Calculated properties

n = 2 Ruddlesden–Popper Ti2Sr3O7 by HSE06 hybrid DFT -> calculated E_g^dir 3.74 eV, calculated fundamental gap including spin–orbit effects 3.46 eV [measured: band gap 3.2 eV (layered perovskite)]
BaTeO3 (P21/m) by B3LYP -> calculated E_g^dir 4.31 eV, calculated fundamental gap including spin–orbit effects 4.30 eV, ρ_calc 5.24 g/cc, formation energy with respect to competing phases 12 meV per atom [measured: smallest direct gap 3.8 eV (powder, diffuse reflectance), optical gap 3.8 eV (from a Tauc plot for direct transitions, at an unstated temperature, by diffuse reflectance, on a powder)]
triclinic AuPS4 (P-1) by HSE06 hybrid DFT -> calculated E_g^dir 2.24 eV, calculated fundamental gap including spin–orbit effects 1.81 eV
Ca3Si2O7 (P21/c) by HSE06 hybrid DFT -> calculated E_g^dir 6.17 eV